Simulation summary

Calculations on K₂NiH₅ [P4/mmm] with r²SCAN yield a largest site-resolved magnetic moment of 0.22 μ_B, a magnetic polarization J of 0.00 T and an energy of the lowest non-ferromagnetic order relative to the ferromagnetic state of -11 meV per magnetic atom.
Calculations on PrMn₄Al₈ [I4/mmm] with r²SCAN (remark: 4f moments left out) yield a largest site-resolved magnetic moment of 2.89 μ_B, a magnetic polarization J of 0.00 T, an absolute value of the spin polarization at EF of 0.00 % and an energy of the lowest non-ferromagnetic order relative to the ferromagnetic state of -5 meV per magnetic atom.
With r²SCAN+U, we obtain for O3-type NaCrO₂ a largest site-resolved magnetic moment of 2.45 μ_B, a magnetic polarization J of 0.00 T and an energy of the lowest non-ferromagnetic order relative to the ferromagnetic state of -19 meV per magnetic atom.
Experiment gives CaCu3Ge4O12 (Im-3) an ordered moment of 1.1 μB (polycrystal, for Cu, 5 K, SQUID saturation magnetization per Cu). Calculations on CaCu₃Ge₄O₁₂ [Im3̄] with r²SCAN+U+rVV10 yield a largest site-resolved magnetic moment of 0.71 μ_B, a magnetic polarization J of 0.19 T and an energy of the lowest non-ferromagnetic order relative to the ferromagnetic state of 1 meV per magnetic atom.
With r²SCAN, we obtain for GdNi2B2 [I4/mmm] a largest site-resolved magnetic moment of 7.12 μ_B, a magnetic polarization J of 1.53 T, an absolute value of the spin polarization at EF of 27 % and an energy of the lowest non-ferromagnetic order relative to the ferromagnetic state of 44 meV per magnetic atom.
Calculations on Mn8Ge [Fmmm] with r²SCAN (remark: the magnetic order is undecided) yield a largest site-resolved magnetic moment of 3.80 μ_B, a magnetic polarization J of 0.00 T and an absolute value of the spin polarization at EF of 0.00 %.
With r²SCAN, we obtain for Zr₄Co₂In₅ [P2/m] a largest site-resolved magnetic moment of 1.07 μ_B, a magnetic polarization J of 0.00 T, an absolute value of the spin polarization at EF of 0.00 % and an energy of the lowest non-ferromagnetic order relative to the ferromagnetic state of -35 meV per magnetic atom.
When Co (Fm-3m) is measured, the saturation magnetisation is 1.759 T (γ). When Co (cubic close-packed (fcc), nanocrystalline, Fm-3m) is measured, the ordered moment is 1.8 μB (film, 21.6 nm, for Co, 300 K, SQUID magnetometry). With r²SCAN, we obtain for Co [Fm-3m] a largest site-resolved magnetic moment of 1.95 μ_B, a magnetic polarization J of 1.98 T, an absolute value of the spin polarization at EF of 59 % and an energy of the lowest non-ferromagnetic order relative to the ferromagnetic state of 267 meV per magnetic atom.
Calculations on AgFe₂GaTe₄ [I4̄2m] with r²SCAN+rVV10 yield a largest site-resolved magnetic moment of 3.26 μ_B, a magnetic polarization J of 0.00 T and an energy of the lowest non-ferromagnetic order relative to the ferromagnetic state of -165 meV per magnetic atom.
When Mn2CoAl (F-43m) is measured, the net moment is 0.482 μB/atom (on a polycrystal). With r²SCAN, we obtain for Mn2CoAl [F-43m] a largest site-resolved magnetic moment of 3.37 μ_B, a magnetic polarization J of 0.46 T, an absolute value of the spin polarization at EF of 71 % and an energy of the lowest non-ferromagnetic order relative to the ferromagnetic state of -109 meV per magnetic atom.
Calculations on ZrBe [Cmcm] with r²SCAN (remark: the magnetic order is undecided) yield a largest site-resolved magnetic moment of 0.23 μ_B, a magnetic polarization J of 0.21 T, an absolute value of the spin polarization at EF of 3 % and an energy of the lowest non-ferromagnetic order relative to the ferromagnetic state of -1 meV per magnetic atom.
Calculations on LiIr₂O₆ [P321] with r²SCAN (remark: the magnetic order is undecided) yield a largest site-resolved magnetic moment of 0.26 μ_B, a magnetic polarization J of 0.00 T, an absolute value of the spin polarization at EF of 1 % and an energy of the lowest non-ferromagnetic order relative to the ferromagnetic state of -2 meV per magnetic atom.
Calculations on MnFe₆Ge₆ [P6/mmm] with r²SCAN yield a largest site-resolved magnetic moment of 3.96 μ_B, a magnetic polarization J of 1.13 T, an absolute value of the spin polarization at EF of 13 % and an energy of the lowest non-ferromagnetic order relative to the ferromagnetic state of 7 meV per magnetic atom.
With r²SCAN, we obtain for VNiSi [Pnma] a largest site-resolved magnetic moment of 1.33 μ_B, a magnetic polarization J of 0.00 T, an absolute value of the spin polarization at EF of 0.00 % and an energy of the lowest non-ferromagnetic order relative to the ferromagnetic state of -40 meV per magnetic atom.
Calculations on Ni₃AlO₆ [R3] with r²SCAN (remark: the magnetic order is undecided) yield a largest site-resolved magnetic moment of 1.18 μ_B, a magnetic polarization J of 0.39 T, an absolute value of the spin polarization at EF of 100 % and an energy of the lowest non-ferromagnetic order relative to the ferromagnetic state of 1 meV per magnetic atom.
With r²SCAN+rVV10, we obtain for K₂Na₄Co₂O₅ [P4₂/mnm] a largest site-resolved magnetic moment of 2.21 μ_B, a magnetic polarization J of 0.00 T and an energy of the lowest non-ferromagnetic order relative to the ferromagnetic state of -115 meV per magnetic atom.
Calculations on Sc₂V₃O₈ [C2/m] with HSE yield a largest site-resolved magnetic moment of 1.51 μ_B, a magnetic polarization J of 0.00 T and an energy of the lowest non-ferromagnetic order relative to the ferromagnetic state of -17 meV per magnetic atom.
Calculations on LiCdVF₆ [P3̄1c] with HSE (remark: the magnetic order is undecided) yield a largest site-resolved magnetic moment of 1.55 μ_B, a magnetic polarization J of 0.21 T and an energy of the lowest non-ferromagnetic order relative to the ferromagnetic state of 0.0 meV per magnetic atom.
Calculations on LiNb₂O₅ [Cc] with r²SCAN yield a largest site-resolved magnetic moment of 0.22 μ_B, a magnetic polarization J of 0.00 T and an energy of the lowest non-ferromagnetic order relative to the ferromagnetic state of -10 meV per magnetic atom.
Calculations on Ca₃FeO₆ [R3̄] with r²SCAN yield a largest site-resolved magnetic moment of 2.35 μ_B, a magnetic polarization J of 0.35 T, an absolute value of the spin polarization at EF of 100 % and an energy of the lowest non-ferromagnetic order relative to the ferromagnetic state of 26 meV per magnetic atom.
With r²SCAN, we obtain for Zr3Fe4Sn4 [Pnma] a largest site-resolved magnetic moment of 2.77 μ_B, a magnetic polarization J of 0.00 T, an absolute value of the spin polarization at EF of 0.00 % and an energy of the lowest non-ferromagnetic order relative to the ferromagnetic state of -56 meV per magnetic atom.
Measurements on FePd3 (Pm-3m) find an ordered moment of 3.1 μB (Cu3Au type, for Fe, atomically ordered, neutron diffraction) and a saturation moment per atom of 1.09 μB (Cu3Au type, 0 K, ordered state). With r²SCAN, we obtain for L12 FePd₃ a largest site-resolved magnetic moment of 3.57 μ_B, a magnetic polarization J of 0.90 T, an absolute value of the spin polarization at EF of 48 % and an energy of the lowest non-ferromagnetic order relative to the ferromagnetic state of 87 meV per magnetic atom.
In the lab, RbVBr3 (P63/mmc) shows an ordered moment of 1.53 μB (for V, neutron diffraction). Calculations on RbVBr3 [P63/mmc] with r²SCAN yield a largest site-resolved magnetic moment of 2.50 μ_B, a magnetic polarization J of 0.00 T and an energy of the lowest non-ferromagnetic order relative to the ferromagnetic state of -113 meV per magnetic atom.
With r²SCAN+rVV10, we obtain for GdRhZn₄ [P6̄m2] a largest site-resolved magnetic moment of 7.16 μ_B, a magnetic polarization J of 0.91 T, an absolute value of the spin polarization at EF of 6 % and an energy of the lowest non-ferromagnetic order relative to the ferromagnetic state of 15 meV per magnetic atom.